Q: What does GW (G0W0@PBE) give for vacancy-ordered double perovskite Cs2PtCl6 (space group Fm-3m)?
A: The calculated Eg is 4.37 eV.
Experiment gives Cs2PtCl6 (Fm-3m) an optical gap of 2.16 eV (powder).

Q: What does PET-OMAD-S (machine-learned potential) give for BAl2N3 (space group P3m1)?
A: The mean atomic volume is 9.0 A^3/atom.

Q: What does PBEsol give for C2TaW (space group No. 123) (+1.5% biaxial strain in (001), no Poisson relaxation) (remark: doubtful)?
A: The total energy per atom referenced to zero strain is 13.81 meV per atom.

Q: What does PET-OMAD-S (machine-learned potential) give for hcp Ag (under biaxial strain of -3.6% in the (0001) plane)?
A: The total energy per atom referenced to zero strain is 35.51 meV per atom and the direction-averaged in-plane stress σip (positive for tension) is -10.26 GPa.

Task: estimate the PBE result for MnO6Pb2Ti (space group No. 123) (under biaxial strain of +1% in the (001) plane).
Answer: magnetic moment 0.30 μ_B/atom

Q: What does AM05 give for Ti3Hf3C4Si2 (space group P3m1)?
A: The density of states within about 0.4 eV of the Fermi energy is 0.279 states/eV per atom.

Task: estimate the mBJ result for KMgNiO6I (space group P312) (+2.4% biaxial strain in the (0001) plane).
Answer: electron band mass 1.30 m0

Q: What does PBEsol give for CuSnO2 (space group Imma)?
A: The unit-cell parameter a is 5.326 Å, the lattice constant b is 5.410 Å, the c-axis length is 9.270 Å, the theoretical density is 5.328 g cm⁻³, the mean NN distance is 2.007 Å and the shortest O–neighbor distance in the first coordination shell is 1.931 Å.

Task: estimate the r2SCAN result for ordered Ta0.25Nb0.75N (space group No. 25).
Answer: electron band mass 0.49 m0

Task: estimate the PBE result for FeP2Ta (space group No. 62).
Answer: largest on-site spin moment 0.030 Bohr magnetons

Task: estimate the PBE result for Sn2GeSi (space group R3m).
Answer: density of states within about 0.2 eV of the Fermi energy 0.198 states/eV per atom and ⟨vF⟩ 5.136 10⁵ m/s

Task: estimate the r2SCAN result for AlMnRhTa (space group No. 216).
Answer: calculated Eg 0.47 eV